Crystal	Space group	System	Method	Computed E_gap [eV]	lab value
K3GaP2	C2/c	(110) surface, 7.3 Å film	HSE06@PBE	1.81	-
rutile GeO2	P42/mnm	(001) surface, 8.7 Å film	HSE06@PBE	2.04	bulk GeO2 (rutile, P42/mnm): band gap = 4.68 eV (10 K, optical absorption)